First-principles data

* InB3AsSb3 (space group P3m1): PET-MAD-S 1.6 (machine-learned potential) V/N 21.0 Å3/atom
* trigonal Cd1 Hg5 S4 Te2 (space group P3m1): Stillinger-Weber (force field) V/N 27.5 Å3/atom
* trigonal Al3 Ga3 P2 Sb4 (space group P3m1), +1.5% uniaxial strain parallel to [11-20]: GAM V/N 27.7 Å3/atom
* rhombohedral Co1 La2 Sn1 (space group R3m), +1.6% (11-20) biaxial strain: DFT-PBEsol V/N 24.3 Å3/atom
* trigonal N1 Y2 (space group P-3m1): DFT-r2SCAN V/N 21.3 Å3/atom
* Ti2VAg (space group P42/mmc): DFT-PBEsol V/N 15.4 Å3/atom
* tetragonal Si7 Sn3 (space group I-4m2), +1.5% uniaxial strain parallel to [110]: DFT-r2SCAN V/N 24.2 Å3/atom
* NbCu (space group P2/m): HISS V/N 14.8 Å3/atom
* NiCu2Zn (space group P4/mmm): DFT-r2SCAN V/N 11.5 Å3/atom; vs expt.: volume 12.01 Å³/atom (diffraction)
* Mn3WB8 (space group Fmmm): DFT-r2SCAN V/N 8.4 Å3/atom
* tetragonal Ir1 Mo1 (space group P4/mmm): DFT-PBEsol V/N 14.6 Å3/atom; vs expt.: Ir1 Mo1 (Pmma): volume 14.64 Å³/atom (diffraction)
* monoclinic I4 Li2 Pb1 (space group C2/m): DFT-PBEsol V/N 36.1 Å3/atom